First-principles data

We ran hybrid DFT (HSE06) on monoclinic SnV4O12 (C2) and found that its calculated band gap is 4.37 eV.
We ran DFT (r2SCAN) on LiSr2Mg2AlN4 (P1) and found that its density is 3.86 g/cm³, its energy above competing phases is 30 meV/atom and its cohesive energy is 4.10 eV/atom.
When RbNaNi2Rh2AlSi3 (P4mm) is calculated with r²SCAN+rVV10, the formation energy is -0.45 eV/atom.
When In2Ge2O7 (Fd-3m) is calculated with HSEsol, the volume is 10.2 Å³/atom. In experiments on In2Ge2O7 (C2/m), the volume is 12.73 Å³/atom (300 K, diffraction).
When the (021) surface of Sc2ZrO (Cmmm) is calculated with DFT (r2SCAN), the work function is 3.17 eV.
When monoclinic PbScAlS4 (P2_1) is calculated with DFT (r2SCAN), the magnetic moment is 0.00 μB/atom.
When interstitial C in Ni12GeSb3 (P4/mmm) is calculated with DFT (r2SCAN), the binding energy of one added C atom is -1.61 eV, the volume that one added C atom takes up is 9.1 Å³ and the change of the cell's net moment with one C atom added is 0.00 μB.
We ran DFT (r2SCAN) on monoclinic KHf3TaSb2S12 (P2) and found that its volume is 29.4 Å³/atom.
We ran DFT (r2SCAN) on Sr3MgZrO6 (R-3c) and found that its volume is 14.6 Å³/atom.
We ran DFT (r2SCAN) on orthorhombic Nb2FeNiSi2(1 2 0) (Pmc2_1) and found that its work function is 4.20 eV.
We ran DFT (r2SCAN) on orthorhombic Hf3GeN(1 3 1) (Cmcm) and found that its surface energy is 1.96 J/m2.
When trigonal NaSr3Mn4O12(10-12) (P-3m1) is calculated with DFT (r2SCAN), the surface energy is 0.96 J/m2.
When monoclinic LiY2AsO6(1 1 -2) (P2_1/c) is calculated with DFT (r2SCAN), the surface energy is 1.28 J/m2.
We ran a search for hops corrected in HSE06 (with a learned potential, which alone relaxed some or all structures) on monoclinic Hf2TiO6 (P2_1/c) (ion: Cu, by: interstitial, directions: 1) and found that its migration barrier for interstitial Cu along the easiest path, by HSE06 is 1.60 eV.
When monoclinic Mg8Nb7O23(SO4)N (Pm) is calculated with r²SCANh, the formation energy is -2.73 eV/atom.
We ran DFT (r2SCAN) on tetragonal lanthanum vanadate (I4_1/amd) and found that its bulk modulus is 115 GPa. As measured, LaVO4 (I41/amd) has a bulk modulus of 93 GPa (nanostructure, high-pressure XRD).